Calculated properties

According to GGA-PBE, BaNi2P2 [I4/mmm] has a cell volume per atom of 18.6 Å^3/atom.
According to LDA, shandite-type Ni3Sn2S2 [R-3m] has a cell volume per atom of 15.3 Å^3/atom. In experiments on Ni3Sn2S2 (R-3m), the volume is 16.19 Å³/atom (diffraction).
At the GGA-PBE level, WP [P63/mmc, hexagonal] shows a cell volume per atom of 14.6 Å^3/atom. In the lab, WP (Pnma) shows a volume of 14.39 Å³/atom (diffraction).
According to LDA (VWN), Tl [P63/mmc] has an electronic DOS in a window of about ±0.2 eV centered on the Fermi energy of 0.430 states/eV per atom and an average electron speed at the Fermi level of 10.87 10⁵ m/s.
According to r²SCAN, TiZrC [R3m, rhombohedral] has an electronic DOS in a window of about ±0.2 eV centered on the Fermi energy of 0.572 states/eV per atom, an average electron speed at the Fermi level of 3.240 10⁵ m/s, a direction-averaged Drude plasma frequency of 3.638 eV, an intraband plasma frequency ωp (E ∥ ab) of 3.961 eV, a Drude ħω_p (c-axis component) of 2.883 eV and a direction-averaged ρλ of 14.05 10⁻¹⁶ Ω m².
At the HSE level, β-HGaO2 [Pmn21, orthorhombic] shows a computed electronic band gap of 5.27 eV. In experiments on HGaO2 (α, Pnma), the optical gap is 5.27 eV (direct allowed transition, sol-gel dip-coated film on quartz, UV-VIS absorption).
At the r²SCAN level, GaLiAs [P63/mmc, hexagonal] shows a cell volume per atom of 17.1 Å^3/atom.
At the GGA-PBEsol level, D022 TiAl3 [I4/mmm] (+0.8% uniaxial strain along [001]) shows a cell volume per atom of 15.7 Å^3/atom.
At the GGA-PBE level, beta-AlLi [Fd-3m, cubic] (+2% biaxial strain in the (001) plane, other dimensions held) shows a ρλ figure of merit for basal-plane transport of 30.13 10⁻¹⁶ Ω m², a ρλ along the c-axis of 38.66 10⁻¹⁶ Ω m², an E(ε) − E(0) of 3.879 meV per atom and a mean in-plane normal stress in the tension-positive convention of 1.894 GPa.
At the LDA level, In2GaP3 [P3m1, trigonal] shows a cell volume per atom of 23.0 Å^3/atom.
According to HSE, delafossite CuRhO2 [R-3m] (+1.6% biaxial strain in the (0001) plane) has a computed electronic band gap of 2.22 eV. In experiments on unstrained CuRhO2 (3-layer polytype, R-3m), the band gap is 1.9 eV (powder, absorption edge in diffuse reflectance).
According to LDA, w-BN [P63mc] has a computed electronic band gap of 5.07 eV. When BN (phase not stated) is measured, the band gap is 6.4 eV (300 K, indirect).
According to GGA-PBEsol, CSi7 [I-42m, tetragonal] has a computed electronic band gap of 0.25 eV.
At the PBE+D4 level, Al [Fm-3m] (+1.5% biaxial strain in the (001) plane, other dimensions held) shows a ρλ figure of merit for basal-plane transport of 4.959 10⁻¹⁶ Ω m² and a ρλ along the c-axis of 5.154 10⁻¹⁶ Ω m².
According to GGA-PBE, AlTi2N [P63/mmc, hexagonal] (+1.2% biaxial strain in the (0001) plane) has an electronic DOS in a window of about ±0.2 eV centered on the Fermi energy of 0.468 states/eV per atom.
According to GGA-PBEsol, chalcopyrite AlAgS2 has a Hill-averaged shear modulus GH of 21.16 GPa, a VRH Young's modulus of 57.99 GPa, a C11 of 95.50 GPa, a C12 of 66.19 GPa and a C13 of 65.10 GPa.
At the GGA-PBEsol level, AlB2-type ZrB2 [P6/mmm] (at 7.5 GPa) shows an a of 3.128 Å, a c lattice constant of 3.471 Å, a density ρ of 6.369 g/cm^3, an average nearest-neighbor distance of 2.039 Å, a shortest B nearest-neighbour distance of 1.806 Å and a largest B–ligand distance in the first coordination shell of 1.806 Å. In the lab, ZrB2 (C32, P6/mmm) at ambient pressure shows a = 3.169, c = 3.532 Å. In the lab, ZrB2 (P6/mmm) at ambient pressure shows a density of 6.11 g/cm³.
At the SevenNet-0 (machine-learned potential) level, Al2Ti4CN [P-3m1, trigonal] shows a cell volume per atom of 13.6 Å^3/atom.
At the GGA-PBEsol level, RuCuAl2 [P4/mmm] shows an electronic DOS in a window of about ±0.2 eV centered on the Fermi energy of 0.303 states/eV per atom, an average electron speed at the Fermi level of 6.527 10⁵ m/s, a Hill-averaged shear modulus GH of 91.31 GPa, a VRH Young's modulus of 232.7 GPa, a C11 of 267.5 GPa and a C12 of 127.2 GPa.
According to GGA-PBEsol, hexagonal La2O3 [P-3m1] has a minimum optical phonon frequency ω_min at the Γ point (imaginary modes negative) of 104.0 cm-1, a mean κ_lat (T = 300 K) of 4.052 W m⁻¹ K⁻¹, a κL (⊥ c, 300 K) of 4.100 W m⁻¹ K⁻¹, a lattice thermal conductivity in the c direction at room temperature of 3.955 W m⁻¹ K⁻¹ and an average lattice thermal conductivity of the isotopically pure crystal at room temperature of 4.053 W m⁻¹ K⁻¹.
At the WC level, Al2ScN3 [P3m1, trigonal] shows a computed direct gap Eg,dir of 2.998 eV.
At the GGA-PBEsol level, dolomite (MgCaC2O6) (-2% biaxial strain in the (0001) plane) (remark: doubtful) shows a mh* (harmonic average over directions) of 3.707 m₀.
According to GGA-PBEsol, Ba [Fm-3m, cubic] has a resistivity ρ at 300 K of 49.1 uOhm cm. In the lab, Ba (bcc, Im-3m) shows a resistivity of 34 μΩ cm (300 K).
At the GGA-PBE level, K3LiBr4 [Pm-3m] shows an electron band mass of 0.43 m₀.
At the GGA-PBEsol level, wurtzite ZnO [P63mc] (+0.8% biaxial strain in the (0001) plane) shows an a of 3.263 Å, a c lattice constant of 5.183 Å, a density ρ of 5.654 g/cm^3, an average nearest-neighbor distance of 1.979 Å, a shortest O nearest-neighbour distance of 1.979 Å and a largest O–ligand distance in the first coordination shell of 1.986 Å. In the lab, unstrained ZnO (P63mc) shows a = 3.249, c = 5.206 Å. In the lab, unstrained ZnO (zincite, P63mc) shows a density of 5.66 g/cm³ (293 K).
At the GGA-PBEsol level, hcp Re shows an a of 2.751 Å, a c lattice constant of 4.442 Å, a density ρ of 21.24 g/cm^3, an average nearest-neighbor distance of 2.730 Å, a shortest Re nearest-neighbour distance of 2.730 Å and a largest Re–ligand distance in the first coordination shell of 2.751 Å. In experiments on Re (P63/mmc), a = 2.761 Å (hcp, 300 K) and the density is 21.02 g/cm³ (at STP).
At the GW (G0W0 from PBEsol) level, rock-salt MgS [Fm-3m] (-1.5% uniaxial strain along [110]) shows a computed direct gap Eg,dir of 5.166 eV.
At the GGA-PBE level, NbTi2C3 [P-3m1] shows an electronic DOS in a window of about ±0.2 eV centered on the Fermi energy of 0.276 states/eV per atom.
At the HSE level, ScGaAl2N4 [P-42m] (+3.6% biaxial strain in the (001) plane) shows a computed electronic band gap of 4.12 eV.
According to PET-MAD-S 1.6+D3(BJ) (machine-learned potential), berndtite (SnS2) [P-3m1, trigonal] (-3% biaxial strain in the (0001) plane) has an E(ε) − E(0) of 22.74 meV per atom and a mean in-plane normal stress in the tension-positive convention of -5.456 GPa.
According to GLLB-SC, Cs2TiCl6 [Fm-3m] has a computed direct gap Eg,dir of 4.009 eV.
According to GGA-PBEsol, AlBNP [P3m1] (at 8 GPa) has a cell volume per atom of 11.0 Å^3/atom.